Calculated properties

As measured, BaAs2 (Pc) has a volume of 28.99 Å³/atom (diffraction). We ran hybrid DFT (HSE06) on BaAs$_2$ [P2$_1$/m, #11] and found that its volume is 29.0 Å^3/atom.
When NiPdSi$_2$ [Pmc2$_1$, #26] is calculated with hybrid DFT (HSE06), the volume is 13.2 Å^3/atom.
When OsSi$_4$P$_4$ [P1, #1] is calculated with DFT (r2SCAN), the lowest zone-center optical phonon frequency (negative if imaginary) is 188.8 cm-1, the mean clamped-ion dielectric constant is 13.15 and the orientationally averaged refractive index in the long-wavelength limit is 3.627.
When Pt$_2$ZrHfS$_8$ [C2/m, #12] is calculated with rVV10 (remark: doubtful), the CBM effective mass is 0.57 m₀.
We ran hybrid DFT (HSE06) on Mg2Hg2STe3 [Pmm2] and found that its computed direct gap E$_g$,dir is 1.155 eV.
When Pd$_3$W$_2$Nb [P4/mmm, #123] is calculated with DFT (r2SCAN) (remark: doubtful), the Drude ħω_p (c-axis component) is 5.371 eV and the ρ$_{0λ}$ along c is 11.24 10⁻¹⁶ Ω m².
We ran hybrid DFT (HSE06) on Al$_3$P$_2$As [C2/m, #12] (at the lattice parameters of Ga$_3$P$_2$As) and found that its computed bandgap is 0.90 eV.
When BiLi$_2$NaI$_6$ [R3, #146] (+3% biaxial strain in (0001), no Poisson relaxation) is calculated with AM05, the strain energy is 5.850 meV/atom and the average in-plane stress (tensile positive) is 0.845 GPa.
When RuCoMn$_2$Y$_2$Ge$_4$ [C222, #21] is calculated with DFT (PBEsol), the E$_{form}$ is -0.60 eV atom⁻¹.
We ran rVV10 on Hf2ZrS4Te2 [P3m1] (at 2 GPa) (remark: without LO-TO splitting) and found that its highest-frequency Γ mode without LO–TO splitting is 313 cm-1.
When GaPtMg$_2$Sr [I4mm, #107] is calculated with DFT (r2SCAN), the E$_{form}$ is -0.61 eV atom⁻¹.
When InScSSe [R3m, #160] is calculated with RPA@r2SCAN (remark: doubtful: it includes the strain energy of another functional's geometry), the E$_{form}$ is -1.45 eV atom⁻¹.
When chalcopyrite zinc silicon nitride is calculated with DFT (r2SCAN), the CBM effective mass is 0.35 m₀.
When Al$_3$GaBAs$_5$ [R3m, #160] is calculated with hybrid DFT (HSE06), the computed direct gap E$_g$,dir is 0.837 eV.
We ran DFT (PBEsol) on Ca$_2$Si$_3$GeO$_{10}$ [P$\bar{1}$, #2] (remark: without LO-TO splitting) and found that its highest-frequency Γ mode without LO–TO splitting is 979 cm-1.
We ran PET-OMAD-S (machine-learned potential) on GaAl$_2$B$_2$P$_5$ [Cm, #8] (uniaxial [010] strain of +1.5%) (remark: without LO-TO splitting) and found that its highest-frequency Γ mode without LO–TO splitting is 685 cm-1.
When AlCo$_2$Si$_2$ [P$\bar{3}$m1, #164] (biaxially strained by +1.5% in the (10$\bar{1}$0) plane) is calculated with optPBE-vdW, the computed bandgap is 0.00 eV.
When Cu$_2$Ag$_2$LaMg [P$\bar{3}$m1, #164] is calculated with DFT (r2SCAN) (remark: without LO-TO splitting), the highest-frequency Γ mode without LO–TO splitting is 218 cm-1.
We ran DFT (PBEsol) on Rh$_2$W [Cmcm, #63] and found that its compression modulus is 319 GPa.
When Cs3TlF4 [R3m] is calculated with DD-r2SCANH, the computed bandgap is 7.24 eV.
When YMg$_2$SbO$_6$ [R$\bar{3}$, #148] is calculated with r2SCAN+D3(BJ) (remark: without LO-TO splitting), the highest-frequency Γ mode without LO–TO splitting is 711 cm-1.
When Ba2FeO2F2 [I4/mmm] (on the lattice of Sr2FeO2F2) is calculated with PBEsol+SOC, the density of states within about 0.2 eV of the Fermi energy is 0.314 states/eV per atom, the maximum local spin moment is 2.894 μB and the maximum absolute site-resolved orbital moment m$_{orb}$ is 0.037 μB.
When Ca2In4S5O3 [Cm] is calculated with hybrid DFT (HSE06), the hole effective mass (harmonic mean over directions) is 0.709 m₀.
When AgGaGeO4 [I-4] is calculated with DFT (r2SCAN) (remark: doubtful), the mean κ$_{lat}$ (T = 300 K) is 2.417 W m⁻¹ K⁻¹, the phonon thermal conductivity along the c-axis at 300 K is 2.224 W m⁻¹ K⁻¹ and the mean κ$_{lat}$ of the monoisotopic crystal at T = 300 K is 2.423 W m⁻¹ K⁻¹.
When Hf$_2$Si$_3$C$_4$Ge [R3m, #160] (external pressure of 6 GPa) is calculated with MS-B86bl, the density of states within about 0.2 eV of the Fermi energy is 0.295 states/eV per atom.
When Ga$_2$AgNaS$_2$Te$_2$ [C2, #5] is calculated with DFT (PBEsol), the E$_{form}$ is -0.54 eV atom⁻¹.
When GaTi$_2$N [P6$_3$/mmc, #194] is calculated with HISS, the density of states within about 0.2 eV of the Fermi energy is 0.313 states/eV per atom.
We ran SevenNet-0 (machine-learned potential) on BaAgSn [P-6m2] (remark: doubtful: it relaxed to a cell whose proportions differ from the given one's by over 8%) and found that its lowest zone-center optical phonon frequency (negative if imaginary) is 59.78 cm-1.
We ran DFT (r2SCAN) on AuTlI$_2$ [C2/m, #12] and found that its CBM effective mass is 0.52 m₀.
When AlZnTa$_4$N$_2$ [P$\bar{6}$m2, #187] is calculated with DFT (PBEsol), the volume is 13.6 Å^3/atom.
We ran DFT (LDA) on Bi$_2$Ni$_2$LaBa [P$\bar{3}$m1, #164] (remark: doubtful: it includes the strain energy of another functional's geometry) and found that its E$_{form}$ is -0.55 eV atom⁻¹.
When Zn$_3$LaSi [Fmm2, #42] is calculated with r2SCAN+SOC, the volume is 18.7 Å^3/atom.